Computed values

HSE06 hybrid DFT gives monoclinic barium bismuth tantalum oxide (Ba₂BiTaO₆) in C2/m (uniaxial strain ∥ [001]: -1%) a calculated direct gap Eg,dir of 3.595 eV. In the lab, Ba2BiTaO6 (R-3) shows a band gap of 3.2 eV (film, 40 nm, optical absorption).
r²SCAN+D3(BJ) gives tetradymite-type Bi₂Te₂Se in R3̄m (+3.6% shear deformation between [112̄0] and [11̄00]) a calculated direct gap Eg,dir of 0.483 eV. Experiment gives unstrained Bi2Te2Se (R-3m) a band gap of 0.3 eV.
r²SCANh gives wolframite-type InVO₄ a calculated direct gap Eg,dir of 2.790 eV.
HSE06 hybrid DFT gives trigonal Si₃GeSn₂ in P3m1 ((0001) plane strained biaxially by -0.75%) a calculated direct gap Eg,dir of 0.551 eV, a strain energy per atom of 1.553 meV atom⁻¹ and an average in-plane normal stress (+ tensile, − compressive) of -1.284 GPa.
HSE06 hybrid DFT gives orthorhombic scandium gallium aluminum nitride (ScGaAl₂N₄) in Cmmm a calculated direct gap Eg,dir of 3.584 eV.
HISS predicts that BeZn4S4Te in R3m has a calculated direct gap Eg,dir of 1.593 eV.
r2SCAN meta-GGA predicts that rhombohedral Cd₇Se₅Te₂ in R3m has a calculated direct gap Eg,dir of 0.527 eV.
HSE06 hybrid DFT predicts that AlSb in F-43m (-1% uniaxial strain along [111]) has a calculated direct gap Eg,dir of 2.165 eV. In the lab, unstrained AlSb (zincblende, F-43m) shows a smallest direct gap of 2.22 eV (298 K, electroreflectance).
sX-LDA gives Mg5Sn3Se8 in R-3m a calculated direct gap Eg,dir of 1.092 eV.
DFT (PBEsol) gives MgCd2Zn3Te6 in Cm a calculated direct gap Eg,dir of 0.927 eV.
HSE06 hybrid DFT predicts that Zn6S3Se2Te in P31m has a calculated direct gap Eg,dir of 2.249 eV.
r2SCAN meta-GGA gives perovskite LaScO₃ (uniaxial strain ∥ [010]: +1.2%) a calculated direct gap Eg,dir of 4.495 eV. Measurements on unstrained LaScO3 (Pnma) find a band gap of 6.0 eV (onset of optical conductivity).
DD-r²SCANH gives perovskite KTaO₃ (ε = +2% along [111], all other strain components zero) a calculated direct gap Eg,dir of 4.731 eV. Measurements on unstrained KTaO3 (Pm-3m) find a smallest direct gap of 4.15 eV (295 K, spectroscopic ellipsometry).
r2SCAN meta-GGA gives thortveitite-type Mg₂P₂O₇ a calculated direct gap Eg,dir of 6.584 eV.
HSE06 hybrid DFT predicts that tetragonal Ga₅PAs₄ in I4̄m2 ((001) plane strained biaxially by +0.8%) has a calculated direct gap Eg,dir of 1.414 eV, a strain energy per atom of 1.146 meV atom⁻¹ and an average in-plane normal stress (+ tensile, − compressive) of 1.013 GPa. Experimentally, unstrained Ga5PAs4 (alloy, F-43m) has a band gap of 1.62 eV (300 K).
DD-RSH-CAM gives trigonal AcHgO₆I in P312 ((101̄0) plane strained biaxially by +3%) a calculated direct gap Eg,dir of 4.623 eV.